Calculated properties

| crystal | symmetry | case | method | remark | result | lab value |
|---|---|---|---|---|---|---|
| Cs4Se2TeS3 | Cc | P1 chemical order, 38% hetero-pairs | hybrid DFT (HSE06) | - | volumetric mass density 3.856 g/cm3; nearest-neighbor distance averaged over all atoms 2.797 Å; a-axis length 20.41 Å; unit-cell edge length b 8.076 Å; unit-cell parameter c 11.43 Å; conventional unit cell angle β 123.4 deg | - |
| Co3Ru2 | P4/mmm | - | DFT (r2SCAN) | - | volumetric mass density 10.55 g/cm3; nearest-neighbor distance averaged over all atoms 2.527 Å; a-axis length 2.597 Å; unit-cell parameter c 17.69 Å; average Ru-site bond length (12 nearest neighbors) 2.580 Å | - |
| LiBi2NbO6 | P21/c | - | hybrid DFT (HSE06) | - | volumetric mass density 7.974 g/cm3; nearest-neighbor distance averaged over all atoms 2.046 Å; a-axis length 5.520 Å; unit-cell edge length b 5.953 Å; unit-cell parameter c 9.441 Å; conventional unit cell angle β 124.5 deg | - |
| Nb6W5Ni | Immm | - | DFT (r2SCAN) | - | volumetric mass density 12.88 g/cm3; nearest-neighbor distance averaged over all atoms 2.768 Å; a-axis length 4.537 Å; unit-cell edge length b 6.408 Å; unit-cell parameter c 13.61 Å; average distance from the W site to the atoms in its nearest-neighbour shell 2.877 Å | - |
| Ag2CuAl2 | I4mm | - | DFT (r2SCAN) | - | volumetric mass density 7.207 g/cm3; nearest-neighbor distance averaged over all atoms 2.602 Å; a-axis length 3.289 Å; unit-cell parameter c 14.19 Å; average distance from the Al site to the atoms in its nearest-neighbour shell 2.814 Å | - |
| cubic BaVO3 | - | - | DFT (PBEsol) | - | volumetric mass density 6.537 g/cm3; nearest-neighbor distance averaged over all atoms 2.120 Å; a-axis length 3.915 Å; average Ba-site bond length (12 nearest neighbors) 2.768 Å | a = 3.943 Å (295 K, Rietveld analysis of diffraction data) |
| YSc2AlN4 | Cm | - | DFT (r2SCAN) | - | volumetric mass density 4.675 g/cm3; nearest-neighbor distance averaged over all atoms 2.141 Å; a-axis length 10.52 Å; unit-cell edge length b 3.163 Å; unit-cell parameter c 5.651 Å; conventional unit cell angle β 98.40 deg | - |
| ordered Ti0.0625Zr0.9375 | Pm-3m | - | DFT (r2SCAN) | - | volumetric mass density 6.489 g/cm3; nearest-neighbor distance averaged over all atoms 3.037 Å; a-axis length 7.130 Å; average Zr-site bond length (8 nearest neighbors) 3.095 Å | - |
| Mg2MnWO6 | P21/c | - | DFT (PBEsol) | - | volumetric mass density 6.103 g/cm3; nearest-neighbor distance averaged over all atoms 1.962 Å; a-axis length 5.107 Å; unit-cell edge length b 5.305 Å; unit-cell parameter c 9.220 Å; conventional unit cell angle β 123.4 deg | - |
| KYZnCl6 | P312 | - | DFT (PBEsol) | - | volumetric mass density 2.625 g/cm3; nearest-neighbor distance averaged over all atoms 2.554 Å; a-axis length 6.584 Å; unit-cell parameter c 6.845 Å; average Zn-site bond length (6 nearest neighbors) 2.461 Å | - |
| PdCuSn6 | P-1 | - | DFT (PBEsol) | - | volumetric mass density 7.849 g/cm3; nearest-neighbor distance averaged over all atoms 2.621 Å; a-axis length 6.353 Å; unit-cell edge length b 6.357 Å; unit-cell parameter c 6.459 Å; average Cu-site bond length (6 nearest neighbors) 2.615 Å | - |
| In4ZnS3 | P2/c | - | DFT (r2SCAN) | - | volumetric mass density 5.768 g/cm3; nearest-neighbor distance averaged over all atoms 2.769 Å; a-axis length 7.057 Å; unit-cell edge length b 7.979 Å; unit-cell parameter c 6.703 Å; conventional unit cell angle β 108.7 deg | - |
| MnFe2Co4Ni2 | P3m1 | - | DFT (PBEsol) | doubtful | volumetric mass density 9.204 g/cm3; nearest-neighbor distance averaged over all atoms 2.435 Å; a-axis length 2.443 Å; unit-cell parameter c 18.14 Å; average Ni-site bond length (12 nearest neighbors) 2.457 Å | - |
| Mg4La2PtLi | Amm2 | - | DFT (r2SCAN) | - | volumetric mass density 4.861 g/cm3; nearest-neighbor distance averaged over all atoms 2.862 Å; a-axis length 8.403 Å; unit-cell edge length b 4.456 Å; unit-cell parameter c 10.53 Å; average Li-site bond length (9 nearest neighbors) 2.994 Å | - |
| Zr3NbSb2As2 | P-6m2 | - | DFT (r2SCAN) | - | volumetric mass density 7.242 g/cm3; nearest-neighbor distance averaged over all atoms 2.723 Å; a-axis length 3.920 Å; unit-cell parameter c 26.19 Å; average Nb-site bond length (6 nearest neighbors) 2.743 Å | - |
| Ca2PtPdPb4 | Amm2 | - | DFT (r2SCAN) | - | volumetric mass density 9.957 g/cm3; nearest-neighbor distance averaged over all atoms 2.923 Å; a-axis length 7.818 Å; unit-cell edge length b 4.537 Å; unit-cell parameter c 11.38 Å; average Ca-site bond length (13 nearest neighbors) 3.487 Å | - |
| MoFe5 | P-62m | - | DFT (PBEsol) | - | volumetric mass density 9.625 g/cm3; nearest-neighbor distance averaged over all atoms 2.435 Å; a-axis length 4.347 Å; unit-cell parameter c 3.955 Å; average Fe-site bond length (12 nearest neighbors) 2.476 Å | - |
| BeCu2PbTe4 | P1 | - | DFT (PBEsol) | - | volumetric mass density 6.528 g/cm3; nearest-neighbor distance averaged over all atoms 2.528 Å; a-axis length 7.358 Å; unit-cell edge length b 7.378 Å; unit-cell parameter c 8.508 Å | - |
| Ga7N3As4 | R3m | - | DFT (r2SCAN) | - | volumetric mass density 5.603 g/cm3; nearest-neighbor distance averaged over all atoms 2.155 Å; a-axis length 3.669 Å; unit-cell parameter c 63.27 Å; average N-site bond length (4 nearest neighbors) 2.120 Å | - |
| Sc2MnCuIn4 | Amm2 | - | DFT (PBEsol) | - | volumetric mass density 7.093 g/cm3; nearest-neighbor distance averaged over all atoms 2.710 Å; a-axis length 7.176 Å; unit-cell edge length b 4.236 Å; unit-cell parameter c 10.28 Å; average In-site bond length (12 nearest neighbors) 3.038 Å | - |
| Eu6FeCoC8 | P-1 | - | DFT (PBEsol) | doubtful | volumetric mass density 7.552 g/cm3; nearest-neighbor distance averaged over all atoms 1.859 Å; a-axis length 5.482 Å; unit-cell edge length b 5.484 Å; unit-cell parameter c 8.498 Å; average distance from the Eu site to the atoms in its nearest-neighbour shell 2.939 Å | - |
| Sc5BSn3 | P63/mcm | - | DFT (r2SCAN) | - | volumetric mass density 5.163 g/cm3; nearest-neighbor distance averaged over all atoms 2.744 Å; a-axis length 8.533 Å; unit-cell parameter c 6.036 Å; average distance from the Sc site to the atoms in its nearest-neighbour shell 2.851 Å | - |
| Ge2Si7C | R3m | - | DFT (r2SCAN) | - | volumetric mass density 3.132 g/cm3; nearest-neighbor distance averaged over all atoms 2.232 Å; a-axis length 3.756 Å; unit-cell parameter c 46.06 Å; average Ge-site bond length (4 nearest neighbors) 2.322 Å | - |
| Mg6BiSbN | F-43m | +2% biaxial strain in the (001) plane | DFT (r2SCAN) | - | volumetric mass density 4.531 g/cm3; nearest-neighbor distance averaged over all atoms 2.386 Å; minimum distance from Sb to its nearest neighbors 3.144 Å; longest center-to-vertex distance in the Sb coordination polyhedron 3.223 Å; lattice strain perpendicular to the (001) planes -3.124 % | - |
| RbCoGaF6 | P-31m | - | DFT (r2SCAN) | - | volumetric mass density 3.637 g/cm3; nearest-neighbor distance averaged over all atoms 2.048 Å; a-axis length 5.329 Å; unit-cell parameter c 12.18 Å | - |
| ScHf2NbO8 | I-4m2 | - | hybrid DFT (HSE06) | - | volumetric mass density 6.741 g/cm3; nearest-neighbor distance averaged over all atoms 1.918 Å; a-axis length 6.792 Å; unit-cell parameter c 6.651 Å; average Sc-site bond length (4 nearest neighbors) 1.953 Å | - |
| Ti5Nb | P6/mmm | - | DFT (r2SCAN) | - | volumetric mass density 5.323 g/cm3; nearest-neighbor distance averaged over all atoms 2.713 Å; a-axis length 4.617 Å; unit-cell parameter c 5.614 Å; average Nb-site bond length (14 nearest neighbors) 2.976 Å | - |
| BeCu2SnSe4 | Fmm2 | - | DFT (r2SCAN) | - | volumetric mass density 5.503 g/cm3; nearest-neighbor distance averaged over all atoms 2.340 Å | - |
| AuTlCl4 | C2/m | - | r2SCAN+rVV10 | - | volumetric mass density 5.270 g/cm3; nearest-neighbor distance averaged over all atoms 2.460 Å; a-axis length 7.557 Å; unit-cell edge length b 12.09 Å; unit-cell parameter c 3.991 Å; conventional unit cell angle β 110.1 deg | - |
| Sc2SnTeSe4 | P1 | - | DFT (PBEsol) | - | volumetric mass density 4.453 g/cm3; nearest-neighbor distance averaged over all atoms 2.602 Å; a-axis length 5.720 Å; unit-cell edge length b 7.024 Å; unit-cell parameter c 7.114 Å; average Sc-site bond length (3 nearest neighbors) 2.601 Å | - |
| rock-salt magnesium telluride | - | uniaxial strain ∥ [001]: +1% | hybrid DFT (HSE06) | - | volumetric mass density 4.825 g/cm3; nearest-neighbor distance averaged over all atoms 2.956 Å; minimum distance from Te to its nearest neighbors 2.956 Å; longest center-to-vertex distance in the Te coordination polyhedron 2.992 Å; mean transverse normal strain -0.215 % | unstrained MgTe (wurtzite, P63mc): density = 3.86 g/cm³ (calculated (X-ray) density) |
| MnTaMoIr | P42/mmc | - | DFT (PBEsol) | - | volumetric mass density 14.68 g/cm3; nearest-neighbor distance averaged over all atoms 2.681 Å | - |